First-principles data

With optB88-vdW, we obtain for MgZnO2 (P-6m2) (-3% biaxial strain parallel to (0001)) a hole mass (harmonic mean over directions) of 1.030 m_e, an energy relative to the unstrained cell of 19.69 meV/atom and a mean in-plane stress, positive in tension of -9.377 GPa.

Calculations on shandite-type Ni3Sn2S2 (R-3m) with MACE-MPA-0 (machine-learned potential) yield a volume of 16.4 Å³/atom. Measurements on it find a volume of 16.25 Å³/atom (diffraction).